Simulation summary

With SevenNet-l3i5 (machine-learned potential), we obtain for Au3Ag5 (Pm) a polycrystalline shear modulus in the Voigt-Reuss-Hill approximation of 21.70 GPa and a modulus of elasticity (Hill average) of 61.08 GPa.
Calculations on Nb7V (P2/m) with PET-OMAD-S (machine-learned potential) yield a polycrystalline shear modulus in the Voigt-Reuss-Hill approximation of 22.02 GPa and a modulus of elasticity (Hill average) of 62.95 GPa.
Calculations on orthorhombic PbSrHf₂O₆ (Pmm2) with MACE-MPA-0 (machine-learned potential) yield a polycrystalline shear modulus in the Voigt-Reuss-Hill approximation of 69.60 GPa, a modulus of elasticity (Hill average) of 180.6 GPa, a VRH Poisson's ratio of 0.297, a polycrystalline longitudinal elastic wave velocity vl of 5.297 km s⁻¹, a speed of sound (shear waves, polycrystal) of 2.844 km s⁻¹ and an elastic Debye temperature θD of 388.4 K.
Calculations on monoclinic BiSbSe₃ (P2₁/m) with PET-OMAD-S+D3(BJ) (machine-learned potential) yield a polycrystalline shear modulus in the Voigt-Reuss-Hill approximation of 25.07 GPa, a modulus of elasticity (Hill average) of 64.26 GPa and a VRH Poisson's ratio of 0.282.
With PET-OMat-S (machine-learned potential), we obtain for In2AlSb3 (P3m1) a polycrystalline shear modulus in the Voigt-Reuss-Hill approximation of 19.14 GPa, a modulus of elasticity (Hill average) of 49.35 GPa, an elastic modulus C11 of 67.77 GPa, an elastic modulus C12 of 26.51 GPa, an elastic modulus C13 of 21.39 GPa and an elastic modulus C33 of 76.87 GPa.
Calculations on rhombohedral Mg₂GeSiO₆ (R3) with SevenNet-0+D3(BJ) (machine-learned potential) yield a polycrystalline shear modulus in the Voigt-Reuss-Hill approximation of 99.96 GPa, a modulus of elasticity (Hill average) of 252.9 GPa, an elastic modulus C11 of 368.6 GPa, an elastic modulus C12 of 140.7 GPa, an elastic modulus C13 of 79.67 GPa and an elastic modulus C33 of 298.3 GPa.
With SCC-DFTB (tight binding), we obtain for cubic silicon (Ia3̄) a polycrystalline shear modulus in the Voigt-Reuss-Hill approximation of 58.30 GPa, a modulus of elasticity (Hill average) of 146.6 GPa, an energy relative to the Cmcm phase of 73.59 meV atom⁻¹, a VRH Poisson's ratio of 0.257, a HV (empirical estimate) of 8.803 GPa and a polycrystalline longitudinal elastic wave velocity vl of 8.414 km s⁻¹. When Si (Fd-3m) is measured, the shear modulus is 66.5 GPa, the Young's modulus is 161 GPa (polycrystal, polysilicon), the Poisson's ratio is 0.27 (single crystal, in (100) plane) and the longitudinal speed of sound is 9 km/s (293 K). When Si (cubic, Fd-3m) is measured, the Knoop hardness is 1150 kgf/mm² (298 K).
Calculations on cubic Cs₂AgYCl₆ (Fm3̄m) with AM05 yield a polycrystalline shear modulus in the Voigt-Reuss-Hill approximation of 7.67 GPa, a modulus of elasticity (Hill average) of 20.86 GPa, an elastic modulus C11 of 33.02 GPa, an elastic modulus C12 of 20.82 GPa and an elastic modulus C44 of 8.93 GPa.
Calculations on monoclinic GeHf₃O₈ (C2) with PBE yield a polycrystalline shear modulus in the Voigt-Reuss-Hill approximation of 15.70 GPa, a modulus of elasticity (Hill average) of 44.29 GPa, a VRH Poisson's ratio of 0.411, a polycrystalline longitudinal elastic wave velocity vl of 5.351 km s⁻¹ and a speed of sound (shear waves, polycrystal) of 2.081 km s⁻¹.
With PET-OMat-S (machine-learned potential), we obtain for orthorhombic CuNiAl (Pmmm) a polycrystalline shear modulus in the Voigt-Reuss-Hill approximation of 48.86 GPa, a modulus of elasticity (Hill average) of 128.3 GPa, a VRH Poisson's ratio of 0.313, a polycrystalline longitudinal elastic wave velocity vl of 5.593 km s⁻¹, a speed of sound (shear waves, polycrystal) of 2.917 km s⁻¹ and an elastic Debye temperature θD of 399.5 K.
Calculations on orthorhombic FePt₂Mn (Pmmm) with PET-OMat-S (machine-learned potential) (remark: not the ground state) yield a polycrystalline shear modulus in the Voigt-Reuss-Hill approximation of 80.94 GPa, a modulus of elasticity (Hill average) of 210.1 GPa, a VRH Poisson's ratio of 0.298, a polycrystalline longitudinal elastic wave velocity vl of 4.421 km s⁻¹, a speed of sound (shear waves, polycrystal) of 2.371 km s⁻¹ and an elastic Debye temperature θD of 323.7 K.
Calculations on trigonal In₂AlAs₃ (P3m1) with PET-OMat-S (machine-learned potential) yield a polycrystalline shear modulus in the Voigt-Reuss-Hill approximation of 28.88 GPa, a modulus of elasticity (Hill average) of 73.39 GPa, an elastic modulus C11 of 96.37 GPa, an elastic modulus C12 of 34.21 GPa, an elastic modulus C13 of 28.43 GPa and an elastic modulus C33 of 105.2 GPa.
With PET-OMat-S (machine-learned potential), we obtain for tetragonal PtPdNi₂ (P4mm) a polycrystalline shear modulus in the Voigt-Reuss-Hill approximation of 72.19 GPa, a modulus of elasticity (Hill average) of 193.2 GPa, an elastic modulus C11 of 307.0 GPa, an elastic modulus C12 of 135.6 GPa, an elastic modulus C13 of 172.8 GPa and an elastic modulus C33 of 223.9 GPa.
Calculations on CdInAlO4 (R3m) with SevenNet-l3i5 (machine-learned potential) yield a polycrystalline shear modulus in the Voigt-Reuss-Hill approximation of 39.39 GPa, a modulus of elasticity (Hill average) of 108.7 GPa, an elastic modulus C11 of 202.6 GPa, an elastic modulus C12 of 111.0 GPa, an elastic modulus C13 of 117.1 GPa and an elastic modulus C33 of 276.7 GPa.
Calculations on β-gallium(III) nitride with SevenNet-0 (machine-learned potential) yield a polycrystalline shear modulus in the Voigt-Reuss-Hill approximation of 85.05 GPa, a modulus of elasticity (Hill average) of 221.0 GPa, an elastic modulus C11 of 248.1 GPa, an elastic modulus C12 of 151.1 GPa, an elastic modulus C44 of 123.8 GPa and a VRH Poisson's ratio of 0.299. Experimentally, it has a C11 of 285 GPa (4.7 K, picosecond acoustics). Experimentally, GaN (F-43m) has a Young's modulus of 293 GPa (film, Berkovich nanoindentation), a C12 of 149 GPa (film, 515 nm, 295 K, surface Brillouin scattering) and a C44 of 157.7 GPa (film, 515 nm, 295 K, surface Brillouin scattering). Experimentally, GaN (P63mc) has a Poisson's ratio of 0.183 (298 K). Experimentally, GaN (wurtzite, P63mc) has a shear modulus of 121 GPa (single crystal, indentation).
Calculations on MoSi2-type FeAl2 (I4/mmm) with PET-OMat-S (machine-learned potential) yield a polycrystalline shear modulus in the Voigt-Reuss-Hill approximation of 96.93 GPa, a modulus of elasticity (Hill average) of 236.4 GPa, an elastic modulus C11 of 228.4 GPa, an elastic modulus C12 of 104.2 GPa, an elastic modulus C13 of 102.0 GPa and an elastic modulus C33 of 195.2 GPa.
With PET-OMat-S (machine-learned potential), we obtain for hexagonal HfWN₂ (P6̄m2) a polycrystalline shear modulus in the Voigt-Reuss-Hill approximation of 108.1 GPa, a modulus of elasticity (Hill average) of 289.6 GPa, an elastic modulus C11 of 395.4 GPa, an elastic modulus C12 of 199.5 GPa, an elastic modulus C13 of 274.6 GPa and an elastic modulus C33 of 463.0 GPa.
With r2SCAN, we obtain for cubic aluminium phosphide a polycrystalline shear modulus in the Voigt-Reuss-Hill approximation of 52.02 GPa, a modulus of elasticity (Hill average) of 131.1 GPa, an elastic modulus C11 of 137.9 GPa, an elastic modulus C12 of 67.39 GPa and an elastic modulus C44 of 67.48 GPa.
Calculations on AlBAs2 (P-4m2) with r2SCAN yield a polycrystalline shear modulus in the Voigt-Reuss-Hill approximation of 68.34 GPa, a modulus of elasticity (Hill average) of 166.3 GPa, an elastic modulus C11 of 193.7 GPa, an elastic modulus C12 of 26.64 GPa and an elastic modulus C13 of 61.58 GPa.
Calculations on monoclinic PbSi₂N₄ (P2₁/m) with PET-OMAD-S (machine-learned potential) yield a polycrystalline shear modulus in the Voigt-Reuss-Hill approximation of 47.83 GPa, a modulus of elasticity (Hill average) of 131.2 GPa, a VRH Poisson's ratio of 0.371, a polycrystalline longitudinal elastic wave velocity vl of 6.319 km s⁻¹, a speed of sound (shear waves, polycrystal) of 2.861 km s⁻¹ and an elastic Debye temperature θD of 408.8 K.
With MACE-MPA-0 (machine-learned potential), we obtain for monoclinic Pt₃Pd₂Ni₃Si₄ (Pm) a polycrystalline shear modulus in the Voigt-Reuss-Hill approximation of 37.92 GPa and a modulus of elasticity (Hill average) of 106.4 GPa.
With PET-OMat-S (machine-learned potential), we obtain for zinc blende hafnium monocarbide a polycrystalline shear modulus in the Voigt-Reuss-Hill approximation of 47.72 GPa, a modulus of elasticity (Hill average) of 129.7 GPa, an elastic modulus C11 of 193.8 GPa, an elastic modulus C12 of 133.2 GPa, an elastic modulus C44 of 64.72 GPa and a VRH Poisson's ratio of 0.359. In experiments on HfC (Fm-3m), the Young's modulus is 464 GPa and the Poisson's ratio is 0.166 (polycrystal, 95% dense, 298 K). In experiments on HfC (rock salt, Fm-3m), the shear modulus is 179 GPa.
With CHGNet 0.3.0 (machine-learned potential), we obtain for triclinic CoZnO₂ (P1) a polycrystalline shear modulus in the Voigt-Reuss-Hill approximation of 24.29 GPa, a modulus of elasticity (Hill average) of 67.29 GPa, a Γ-point frequency of the computational cell's topmost phonon branch of 441.8 cm-1, a VRH Poisson's ratio of 0.385, a polycrystalline longitudinal elastic wave velocity vl of 4.974 km s⁻¹ and a speed of sound (shear waves, polycrystal) of 2.151 km s⁻¹.
With MACE-MPA-0 (machine-learned potential), we obtain for PdAg7 (Pmm2) a polycrystalline shear modulus in the Voigt-Reuss-Hill approximation of 30.94 GPa and a modulus of elasticity (Hill average) of 83.09 GPa.
Calculations on hexagonal Ta₃MnS₆ (P6₃/mcm) with MACE-MPA-0 (machine-learned potential) yield a polycrystalline shear modulus in the Voigt-Reuss-Hill approximation of 51.94 GPa, a modulus of elasticity (Hill average) of 115.9 GPa, an elastic modulus C11 of 172.2 GPa, an elastic modulus C12 of 52.42 GPa, an elastic modulus C13 of -6.10 GPa and an elastic modulus C33 of 81.28 GPa.
With PBEsol, we obtain for InScO3 (R-3) a polycrystalline shear modulus in the Voigt-Reuss-Hill approximation of 72.16 GPa, a modulus of elasticity (Hill average) of 190.5 GPa, an elastic modulus C11 of 299.9 GPa, an elastic modulus C12 of 156.3 GPa and an elastic modulus C13 of 117.1 GPa.
Calculations on cubic dicobalt phosphide (Fm3̄m) with PET-OMat-S (machine-learned potential) yield a polycrystalline shear modulus in the Voigt-Reuss-Hill approximation of 111.9 GPa, a modulus of elasticity (Hill average) of 287.0 GPa, an elastic modulus C11 of 437.7 GPa, an elastic modulus C12 of 110.5 GPa, an elastic modulus C44 of 86.44 GPa and a VRH Poisson's ratio of 0.282.
Calculations on trigonal Si₆GeSn₅ (P3m1) with PBEsol (remark: doubtful) yield a polycrystalline shear modulus in the Voigt-Reuss-Hill approximation of 32.34 GPa, a modulus of elasticity (Hill average) of 81.96 GPa, an elastic modulus C11 of 103.0 GPa, an elastic modulus C12 of 47.39 GPa, an elastic modulus C13 of 23.19 GPa and an elastic modulus C33 of 134.8 GPa.
With PBE, we obtain for orthorhombic chromium tantalate (Cmmm) a polycrystalline shear modulus in the Voigt-Reuss-Hill approximation of 103.0 GPa, a modulus of elasticity (Hill average) of 266.2 GPa, a max. atomic spin moment ms of 2.784 μB, a VRH Poisson's ratio of 0.292, a polycrystalline longitudinal elastic wave velocity vl of 6.877 km s⁻¹ and a speed of sound (shear waves, polycrystal) of 3.729 km s⁻¹. Experiment gives CrTaO4 (alloy, P42/mnm) a shear modulus of 107 GPa and a Young's modulus of 268 GPa.
With MACE-MPA-0 (machine-learned potential), we obtain for hexagonal HfTiN₂ (P6̄m2) a polycrystalline shear modulus in the Voigt-Reuss-Hill approximation of 159.8 GPa, a modulus of elasticity (Hill average) of 398.3 GPa, an elastic modulus C11 of 503.2 GPa, an elastic modulus C12 of 156.6 GPa, an elastic modulus C13 of 118.5 GPa and an elastic modulus C33 of 559.2 GPa.
With PBEsol, we obtain for trigonal Ag₂GaAlO₄ (P3̄m1) a polycrystalline shear modulus in the Voigt-Reuss-Hill approximation of 55.20 GPa, a modulus of elasticity (Hill average) of 148.6 GPa, an elastic modulus C11 of 267.9 GPa, an elastic modulus C12 of 86.76 GPa and an elastic modulus C13 of 77.98 GPa.
With MACE-MPA-0 (machine-learned potential), we obtain for VTaC2 (P-6) a polycrystalline shear modulus in the Voigt-Reuss-Hill approximation of 45.20 GPa, a modulus of elasticity (Hill average) of 127.4 GPa, an elastic modulus C11 of 254.5 GPa, an elastic modulus C12 of 224.5 GPa, an elastic modulus C13 of 175.0 GPa and an elastic modulus C33 of 498.2 GPa.